Calculated properties

Nb1 Se5 Te3 W3 (P3m1) / rVV10 / volume 23.6 Å³ per atom
Al1 In5 N4 P2 (P3m1), uniaxial strain ∥ [11-20]: +1% / PBEsol / volume 17.5 Å³ per atom
Al1 Nd1 Si2 (P-3m1), +0.8% biaxial strain parallel to (0001) / HSE06 / volume 20.7 Å³ per atom
InGaBi2 (C2/m), +0.8% biaxial strain in the (001) plane / PET-MAD-S 1.6 (machine-learned potential) / volume 28.5 Å³ per atom
Pt1 Te4 Ti1 (P-3m1) / rev-vdW-DF2 / volume 26.4 Å³ per atom
Co2 Hf1 Ir2 Tl2 Zr1 (P-4m2) / HSE06 / volume 17.0 Å³ per atom
Bi2 La1 (Pnma) / SevenNet-l3i5 (machine-learned potential) / volume 32.3 Å³ per atom
Hg1 Mg2 Mn1 Te4 (P3m1) / WC (remark: not the ground state) / volume 32.9 Å³ per atom
chalcopyrite CdSiAs<sub>2</sub>, at 4 GPa / HSE06 / volume 22.7 Å³ per atom
Ge2 Si3 Sn2 (R3m) / r²SCAN / volume 24.8 Å³ per atom
C15 PuPt<sub>2</sub> / MACE-MPA-0 (machine-learned potential) / volume 19.3 Å³ per atom; vs measured: volume = 18.53 Å³/atom (diffraction)
Nb6Fe7 (R-3m), at 4 GPa / PBEsol / volume 13.2 Å³ per atom
As1 B2 Ga2 In2 Sb5 (Pmm2) / PBEsol / volume 25.4 Å³ per atom
Ag1 Co1 Cu1 Ru1 (Pmm2) / PBEsol / volume 13.1 Å³ per atom
Zr3PtS8 (P-3m1) / r2SCAN+D3(BJ) / volume 21.6 Å³ per atom
Co7 Cu1 (Fm-3m) / r²SCAN / volume 10.9 Å³ per atom